| formula | symmetry | case | method | remark | volume per atom [Å^3/atom] | experiment |
|---|---|---|---|---|---|---|
| Mg<sub>5</sub>ZnTe<sub>3</sub>Se<sub>3</sub> | R3, rhombohedral | - | AM05 | - | 29.1 | - |
| tin monotelluride (SnTe) | R-3m, rhombohedral | - | optB88-vdW | - | 36.2 | SnTe (Fm-3m): volume 31.55 Å³/atom (diffraction) |
| cubic Laves phase NbCr<sub>2</sub> | - | +1.6% [001] uniaxial strain | HISS+SOC | - | 13.4 | unstrained NbCr2 (Fd-3m): volume 14.13 Å³/atom (diffraction) |
| VFeSb | P6<sub>3</sub>/mmc, hexagonal | -3% [1-100] uniaxial strain | SevenNet-0 (machine-learned potential) | doubtful: the cells may differ in a second way, such as a distortion that only some of them made, so their differences needn't come from the stated change | 15.5 | - |
| niobium subnitride (Nb<sub>2</sub>N) | P4<sub>2</sub>/mnm, tetragonal | - | HISS | - | 13.4 | - |
| W<sub>4</sub>MoC<sub>5</sub> | Amm2, orthorhombic | - | r2SCAN meta-GGA | - | 10.4 | - |
| InGa<sub>3</sub>SbAs<sub>3</sub> | Pm, monoclinic | - | HSE06 hybrid DFT | - | 25.7 | - |
| La<sub>2</sub>Ir<sub>2</sub>Zn | Immm, orthorhombic | - | PET-OMat-S (machine-learned potential) | - | 22.3 | - |
| LaScNi<sub>2</sub>Sn<sub>2</sub> | P-3m1, trigonal | at p = 1 GPa | PET-OMAD-S (machine-learned potential) | - | 20.1 | - |
| TiVRuC | P-3m1, trigonal | - | DFT (PBEsol) | - | 11.7 | - |
| HgIn4Sb4S | R3m | - | HSE06 hybrid DFT | - | 33.4 | - |
| Sn<sub>2</sub>PtS<sub>4</sub>Se<sub>2</sub> | C2/m, monoclinic | - | r2SCAN+D3(BJ) | - | 22.8 | - |
| BaCu2In | R-3m | - | optB88-vdW | - | 25.1 | - |
| Rb<sub>4</sub>Pd<sub>2</sub>As<sub>3</sub>P | Pm, monoclinic | - | MACE-MPA-0 (machine-learned potential) | - | 31.3 | - |
| Ti3Ru4Cu | R-3m | - | r2SCAN meta-GGA | - | 13.9 | - |
| SbAuNiSn | P3m1, trigonal | - | WC | - | 19.7 | - |